DFT results

Crystal, Space group, Case, Theory, Result, observed
orthorhombic copper(II) metasilicate, #31, at 2 GPa, GGA-PBE, density of states N(E) averaged over approximately EF ± 0.2 eV 0.359 states/eV per atom, -
monoclinic nickel hexathiohypodiphosphate, #12, -0.5% biaxial strain in the (001) plane, LDA, maximum spin magnetic moment on a single atom 0.944 μB, "unstrained NiPS3 (C2/m): ordered moment = 1.05 μB (for Ni, by neutron diffraction)"
trigonal SnSi₅Ge₆, #156, -3% biaxial strain in the (0001) plane, GFN1-xTB (tight binding), cell volume per atom 23 Å³/atom, -
Ba2TiSnO6, Amm2, +0.8% uniaxial strain along [001], PBEsol+U, electron effective mass m* 0.33 m_e, -
BaMnAsBi, I4/mmm, -, vdW-DF-C09, net magnetization 0.0 Bohr magnetons per atom, -
orthorhombic NbTi₄N₅, #71, -, rSCAN, density of states N(E) averaged over approximately EF ± 0.2 eV 0.425 states/eV per atom, -
tetragonal bismuth oxyselenide, #139, +3% uniaxial strain along [001], GGA-PBEsol, cell volume per atom 19 Å³/atom, unstrained Bi2O2Se (I4/mmm): volume = 18.49 Å³/atom (diffraction)
cubic AgLaO₃, #221, -, MACE-MPA-0 (machine-learned potential), cell volume per atom 14 Å³/atom, -
Ba3Nb2SnO9, Cmmm, -, SevenNet-l3i5 (machine-learned potential), VRH shear modulus G 74.91 GPa; VRH Young's modulus 191.6 GPa; VRH Poisson's ratio 0.279; longitudinal sound velocity vl (polycrystalline) 6.112 km/s; polycrystalline shear wave velocity 3.385 km/s; Debye characteristic temperature from elastic data 459.7 K, -
trigonal Mo₂TiN₃, #164, -, GGA-PBE, compression modulus 322 GPa, -
monoclinic Al₃Ga₂InN₆, #8, +2.4% biaxial strain in the (010) plane, GGA-PBE, strain energy per atom 14.72 meV atom⁻¹; mean in-plane stress σ∥ (positive = tensile) 8.255 GPa, -
trigonal ordered Si₀.₁₂₅Ge₀.₈₇₅, #156, -, HSE06, calculated Eg^dir 0.615 eV, -
tetragonal SnPb₄S₃Se₂, #107, +0.5% uniaxial strain along [100], r²SCAN, strain energy per atom 0.117 meV atom⁻¹; applied uniaxial stress (σ > 0 for tension) 0.309 GPa, -
tetragonal HgGeF₆, #123, -, LDA, density of states N(E) averaged over approximately EF ± 0.2 eV 0.100 states/eV per atom, -
monoclinic Ni₂Fe₃, #12, "+2.4% biaxial strain in the (100) plane, other dimensions held", GGA-PBEsol, avg. NN distance rNN 2.406 Å; minimum first-shell distance around Ni 2.378 Å; longest Ni–neighbour distance in the first coordination sphere 2.954 Å, -
YScO3, R3c, -, GGA-PBEsol, cell length a 5.541 Å; lattice constant c 14.29 Å; density 4.768 g cm⁻³; avg. NN distance rNN 2.092 Å, "YScO3 (perovskite, Pnma): density = 4.931 g/cm³ (from unit-cell volume)"